Calculated properties

Ge3Sn (C2/m) | GGA-PBE | lowest q = 0 optical phonon frequency ν_opt (minus sign if imaginary) 57.94 cm-1
Ag3AuIn2 (P-6m2, #187), 4 GPa | GGA-PBE | density of states within about 0.2 eV of the Fermi energy 0.216 states/eV per atom
Mo2N3Ru (Cmc21, #36) | r²SCAN | cell volume per atom 10 Å3/atom
CdHgS4Zn2 (Cm, #8), ε_biax = -3.6% in the (010) plane, all other strains zero | r²SCAN | directional harmonic mean hole mass ⟨1/m_h*⟩⁻¹ 0.434 m0 | energy difference ΔE with respect to the unstrained lattice 31.45 meV per atom | mean in-plane stress σ_∥ (positive = tensile) -6.479 GPa
BaCaTi2O6 (Amm2) | SevenNet-l3i5 (machine-learned potential) | heat of formation -3.1 eV/atom
BaGa2Al2 (C2/m) | GGA-PBEsol | calculated energy gap 0.0 eV
FeNi2Pt (P-6m2, #187) | AM05 | density of states within about 0.2 eV of the Fermi energy 1.078 states/eV per atom | Fermi velocity averaged over the Fermi surface 2.919 10⁵ m/s | spin polarization near E_F -63.77 % | largest local magnetic moment (spin contribution) 2.660 μ_B
B2 AuLu, +2% biaxial strain parallel to (001) | LAK | Fermi velocity averaged over the Fermi surface 7.729 10⁵ m/s | mean in-plane stress σ_∥ (positive = tensile) 2.128 GPa
CSn3 (Pm, #6) | GGA-PBEsol | density of states within about 0.4 eV of the Fermi energy 0.385 states/eV per atom
C2SiZr (P3m1, #156) | rSCAN (remark: doubtful: it includes the strain energy of another functional's geometry) | heat of formation -0.2 eV/atom
ZrNb2TaSi8 (C222) | PET-OMat-S (machine-learned potential) | lowest q = 0 optical phonon frequency ν_opt (minus sign if imaginary) 113.5 cm-1
fluorite-type AuIn2 | GGA-PBE | cell volume per atom 25 Å3/atom [observed: volume = 22.91 Å³/atom (diffraction)]